{"compound": "La2Cr2O3Te2", "space_group": "I4/mmm", "method": "HSE06", "remark": "not the ground state; doubtful", "calculated band gap [eV]": 0.86}
{"compound": "Sc4InAl", "space_group": "P-6m2", "system": "strained +1.5% in shear between [0001] and [1-100]", "method": "LDA", "calculated band gap [eV]": 0.00}
{"compound": "PNO", "space_group": "P-4", "method": "HSE06", "calculated band gap [eV]": 6.14}
{"compound": "CsH2N", "space_group": "Cm", "method": "HSE06", "calculated band gap [eV]": 3.09}
{"compound": "MgZnSe2", "space_group": "P-4m2", "system": "pressurized to 4 GPa", "method": "LDA", "calculated band gap [eV]": 2.12}
{"compound": "Ca2SnS3", "space_group": "C2/c", "system": "fixed Sr2SnS3 cell", "method": "DD-r²SCANH", "calculated band gap [eV]": 3.07}
{"compound": "Pt4S5Te3", "space_group": "P3m1", "method": "HSE06", "calculated band gap [eV]": 0.00}
{"compound": "CsRb3Te2", "space_group": "P-4m2", "method": "r2SCAN", "calculated band gap [eV]": 2.16}
{"compound": "Hg3ZnTe4", "space_group": "Amm2", "system": "pressurized to 4 GPa", "method": "HSE06", "calculated band gap [eV]": 0.60}
{"compound": "Cu2InGaSe2S2", "space_group": "Fmm2", "system": "-2.25% uniaxial strain along [010], other dimensions held", "expt.": "Cu2InGaSe2S2 (alloy, I-42d): band gap 1.56 eV (nanostructure, 295 K, optical absorption)", "method": "vdW-DF-C09", "calculated band gap [eV]": 0.23}
{"compound": "Cs3AgTe", "space_group": "P63/m", "system": "-1.5% [0001] uniaxial strain", "method": "r2SCAN", "calculated band gap [eV]": 0.00}
{"compound": "Sc3In2N5", "space_group": "C2/m", "method": "HSE06", "calculated band gap [eV]": 2.56}